crystal & symmetry & case & measured & method & remark & formation energy [eV per atom] \\
\hline
trigonal Co₉FePt₂ & P3m1 & - & - & GGA-PBEsol & - & 0.1 \\
hexagonal Lu₂Mg₂O₅ & P6₃/mmc & - & - & PBEsol+D3 & doubtful: it includes the strain energy of another functional's geometry & -3.3 \\
Sn3Hg3Se2Te4 & C2/m & C2/m order with 33% unlike pairs & - & MS0 & doubtful: it includes the strain energy of another functional's geometry & -0.2 \\
hexagonal AuHgSc & P6₃/mmc & - & - & r²SCAN & - & -0.6 \\
rhombohedral Cl₆MnTi & R3̄ & - & - & r²SCAN & - & -1.7 \\
Rh4Zn3Sn & I4/mmm & - & - & HSE & doubtful: it includes the strain energy of another functional's geometry & -0.7 \\
trigonal AlGa₃P₄ & P3m1 & - & - & PET-MAD-S 1.6 (machine-learned potential) & - & -0.6 \\
monoclinic AlC₄Ta₃ & C2/m & - & - & r²SCAN & - & -0.5 \\
Y5P & R-3m & - & - & SevenNet-l3i5 (machine-learned potential) & - & -0.5 \\
tetragonal AgAlSe₄Ti & I4̄ & - & - & HSE & - & -0.9 \\
tetragonal H₄Rb₂Zn & I4/mmm & - & - & DFT-LDA & doubtful: it includes the strain energy of another functional's geometry & -0.2 \\
monoclinic HfPbRb₂Se₄ & P2/m & - & - & r²SCAN & - & -1.3 \\
cubic CoMoTi₂ & Fm3̄m & - & - & WC & doubtful: it includes the strain energy of another functional's geometry & -0.3 \\
monoclinic Al₆AsN₂P₃ & Cm & - & - & PET-OMat-S (machine-learned potential) & - & -0.7 \\
orthorhombic In₃Mg₂Sc & Cmmm & - & - & DFT-LDA & doubtful: it includes the strain energy of another functional's geometry & -0.3 \\
tetragonal As₂PtU & P4/nmm & - & - & r²SCAN & doubtful & -0.8 \\
trigonal Hf₄S₉SeSn & P3m1 & - & - & rev-vdW-DF2 & - & -1.4 \\
tetragonal PbPd₅Sn & P4/mmm & - & - & r²SCAN & - & -0.4 \\
VSiO2 & R-3m & - & - & GGA-PBEsol & - & -1.8 \\
orthorhombic Cl₅KNa₄ & Immm & - & - & PET-OMat-S (machine-learned potential) & - & -2.0 \\
Co2MnGa & P4/mmm & started as P4/mmm (form 2) & Co2MnGa (Fm-3m): formation enthalpy = -120 kJ/mol (powder, 298 K, high-temperature direct synthesis calorimetry) & RPA@PBEsol & doubtful: it includes the strain energy of another functional's geometry & -0.2 \\
monoclinic La₂NbO₈Ta & P2 & - & - & MACE-MPA-0 (machine-learned potential) & - & -3.4 \\
orthorhombic CSi₅ & Fmmm & - & - & optB88-vdW & doubtful: it includes the strain energy of another functional's geometry & 0.5 \\
triclinic ScSe₄Tl₂Y & P1̄ & atomic ordering with P1̄ symmetry & - & r²SCAN & - & -1.5 \\